Calculated properties

* PdIn6Ge2 [P-62m, #189]: r²SCAN occupation n_4s per Ge atom 1.5, centroid of the occupied Ge 4s PDOS (EF = 0) -8.01 eV, occupation n_4p per Ge atom 2.7, centroid of the occupied Ge 4p PDOS (EF = 0) -3.12 eV
* VHO [F-43m]: HSE theoretical energy band gap 3.24 eV
* Ba3Cr2O6 [R-3c, #167]: r2SCAN+U magnitude of the O quadrupole coupling constant 2.46 MHz, highest ν_NQR(O) 0.695 MHz
* ordered Na1.5Li0.5USe3 [C2/m, #12]: r2SCAN+rVV10 V/N 25.0 Å3/atom
* C16H19FO [P2_1, #4]: r2SCAN+rVV10 hole effective mass along [10−1] 30 m₀
* MgAg14Al [Amm2, #38]: r²SCAN dNN(Ag–Al) 2.84 angstrom, dNN(Mg–Ag) 2.85 angstrom, first-neighbor distance r(Ag–Ag) 2.86 angstrom
* C12H16N2O6S2 [P2_1/c, #14]: r2SCAN+rVV10 hole mass parallel to the c-axis 5.3 m₀, m*h,b 5.5 m₀
* bismuthyl nitrate [Pcca, #54]: r2SCAN+rVV10 V/N 12.2 Å3/atom
* Sm2OSeF2 [P6_3/m, #176]: r²SCAN me* 1.40 m₀
* BaPbBr2F2 [P4mm, #99]: r2SCAN shifted to the HSE06 gap n(0) 1.97, ε∞ 3.90, n at 589 nm 2.03, static electronic birefringence 0.062, Δn(589 nm) 0.070, Abbe coefficient 25
* Ag7Te2S2 [C2/m, #12]: r²SCAN theoretical E_gap with SO coupling 0.00 eV
* Ta2Ni7 [C2/m]: r²SCAN ε2^inter(3 eV) 20, ε2^inter(5 eV) 9.3
* La2CoIn [P4/mmm, #123]: r²SCAN ε2^inter(3 eV) 12, ε2^inter(5 eV) 5.8
* Zr2Ti4Zn3C3 [C2/c, #15]: r²SCAN V/N 14.2 Å3/atom
* Sc4Cu2ZnAl [R-3m, #166]: r²SCAN V/N 18.1 Å3/atom
* SrRu4Sb12 [Im-3, #204]: r²SCAN average QTAIM atomic volume of Sr 19.7 Å3, average QTAIM atomic volume of Ru 19.7 Å3, average QTAIM atomic volume of Sb 25.9 Å3
* ScHf3Pd4 [Pm, #6]: r²SCAN elastic stiffness C46 2.6 GPa
* Ca2Pt3ZnSi4 [P-4m2]: r²SCAN V/N 17.4 Å3/atom
* Hg3AsSe4I [P6_3mc, #186]: HSE theoretical energy band gap 2.04 eV [measured: optical gap 2.13 eV (taken as an indirect gap, at an unstated temperature, from a Tauc plot of absorption, on a single crystal)]
* Ca2Pt3AgZn4 [P-4m2, #115]: r²SCAN principal EFG component Vzz at the Ca site 1.98 ×10²¹ V/m², ηQ(Ca) 0.20, magnitude of the Ca quadrupole coupling constant 1.95 MHz, highest ν_NQR(Ca) 0.417 MHz, principal EFG component Vzz at the Ag site 10.4 ×10²¹ V/m², ηQ(Ag) 0.00
* Cs3AgTe2O8 [P-3m1, #164]: r²SCAN dNN(Te–O) 1.81 angstrom, dNN(Ag–O) 2.52 angstrom, dNN(Cs–O) 2.88 angstrom
* BaCaGa2 [Cmcm]: r²SCAN ε2^inter(0.5 eV) 48, ε2^inter(0.75 eV) 27, ε2^inter(1 eV) 18, ε2^inter(1.25 eV) 12, ε2^inter(1.5 eV) 12, ε2^inter(2 eV) 20
* Pu2ON [R-3m, #166]: r²SCAN DOS at the Fermi level (SOC included) 0.83 per eV per atom
* TlInGeF6 [P3m1, #156]: r²SCAN formation energy -2.40 eV per atom
* Mg2WO5 [Cmcm, #63]: r²SCAN principal EFG component Vzz at the Mg site 1.52 ×10²¹ V/m², ηQ(Mg) 0.53, magnitude of the Mg quadrupole coupling constant 7.31 MHz, highest ν_NQR(Mg) 2.09 MHz, principal EFG component Vzz at the W site 29.3 ×10²¹ V/m², ηQ(W) 0.66
* copper(II) aluminate [I4_1/amd, #141]: r2SCAN+U magnetization M 0.00 μB/atom
* SrAu6Al [R-3m, #166]: r²SCAN elastic shear modulus 13.2 GPa, E-modulus 37.7 GPa, Poisson ratio (ν) 0.43, mass per unit volume 12.3 g/cm³, bulk modulus 91.0 GPa, universal anisotropy factor AU 14
* Ti4RuAg [P4/mmm, #123]: r²SCAN unscreened plasma frequency 3.42 eV, rms Fermi velocity ⟨v_F²⟩^(1/2) 4.00 ×10⁵ m/s, ρ·λ 17.5 ×10⁻¹⁶ Ω m², ωp,min 2.39 eV, highest plasma frequency ωp in any direction 3.83 eV, ρλ along the most favorable axis 13.8 ×10⁻¹⁶ Ω m²
* Rb2Ag2MgCl6 [R-3m]: HSE theoretical minimum direct band gap 4.08 eV, theoretical E_gap with SO coupling 4.01 eV
* Ba2IrN [P4/mmm, #123]: HSE theoretical energy band gap 0.00 eV
* CsLuBeSe3 [Cmcm, #63]: r2SCAN+rVV10 shifted to the HSE06 gap direct absorption edge (α = 1 μm⁻¹) 3.08 eV, theoretical offset of the absorption onset above the band gap 0.12 eV, direct absorption edge (α = 10 μm⁻¹) 3.91 eV, linear absorption coefficient (direct transitions, 589 nm) 0.00 per μm, ideal solar conversion efficiency of a 0.5 micron thick PV cell without phonon-assisted absorption 3.4 %
* Pd7SnSb2 [I4/mmm]: r²SCAN ε2^inter(3 eV) 9.3, ε2^inter(5 eV) 6.0